Simulation summary

We ran HSE06 hybrid DFT on MgCdY6Si4 in P4/mmm and found that its volume per atom is 23 A^3/atom.

When Mn5Fe in Cm (-1.6% (100) biaxial strain) is calculated with r2SCAN meta-GGA, the volume per atom is 10 A^3/atom.

When CaNi2Sb2O4Se2 in I4/mmm (+1.2% strain applied along the [110] axis) is calculated with r2SCAN+rVV10, the volume per atom is 16 A^3/atom.

When WHf2S4Se2 in P3m1 is calculated with r2SCAN+D3(BJ), the volume per atom is 22 A^3/atom.

We ran MACE-MPA-0 (machine-learned potential) on orthorhombic perovskite MgGeO3 and found that its volume per atom is 10 A^3/atom. In experiments on MgGeO3 (C2/c), the volume is 10.88 Å³/atom (293 K, diffraction).

We ran r2SCAN meta-GGA on Rb2Na2Au2SbP in Pm and found that its volume per atom is 29 A^3/atom.

We ran DFT (PBEsol) on TiTa2Mo in P42/mmc and found that its volume per atom is 17 A^3/atom.

We ran SevenNet-l3i5 (machine-learned potential) on TaMn2P2 in I4/mmm (remark: doubtful: it relaxed to a cell whose proportions differ from the given one's by over 8%) and found that its volume per atom is 13 A^3/atom.